Computed values

When monoclinic Pd4InGaAl4 [C2/m, No. 12] (under an applied pressure of 9 GPa) is calculated with HSE06, the volume per atom is 15.8 Å³/atom.

We ran PET-MAD-S 1.6 (machine-learned potential) on tetragonal Pd7In [I4/mmm, No. 139] (+1% uniaxial strain parallel to [100]) and found that its volume per atom is 15.4 Å³/atom.

When tetragonal In3Al2P5 [I-4m2, No. 119] (ε_biax = +2% in the (001) plane) is calculated with r2SCAN, the volume per atom is 24.0 Å³/atom.

We ran BEEF-vdW on Hf3NbGa2N2 [P3m1] and found that its volume per atom is 15.3 Å³/atom.

We ran PBEsol on hexagonal tantalum diarsenide (TaAs2) [P6_222, No. 180] and found that its volume per atom is 16.4 Å³/atom.

We ran EAM (force field) on ZrAuAl [F-43m] and found that its volume per atom is 22.7 Å³/atom.

When tetragonal WNi3Zn2 [P4/mmm, No. 123] is calculated with r2SCAN, the volume per atom is 12.1 Å³/atom.

When wurtzite BP [P63mc] (+0.8% uniaxial strain along [0001]) is calculated with GFN1-xTB (tight binding), the volume per atom is 12.1 Å³/atom. Experiment gives unstrained BP (F-43m) a volume of 11.77 Å³/atom (diffraction).